Simulation summary

Task: estimate the r2SCAN result for Cs_{K} in KCNSe [P2₁/c] (on 1 of 8 sublattice sites) (remark: doubtful: the cell isn't fully relaxed).
Answer: calculated largest spacing between adjacent energy levels near the Fermi level 4.302 eV and calculated energy gap between occupied and unoccupied states 4.302 eV

Q: What does vdW-DF-cx give for H_{O} (site 8 of 8) in BiNbO₄ (bismuth niobate) [P1̄] (dopant: H, 6.25%)?
A: The calculated largest spacing between adjacent energy levels near the Fermi level is 2.345 eV and the calculated energy gap between occupied and unoccupied states is 0.000 eV.
As measured, BiNbO4 (P-1) has an optical gap of 3.36 eV (at an unstated temperature, by diffuse reflectance, on a polycrystal).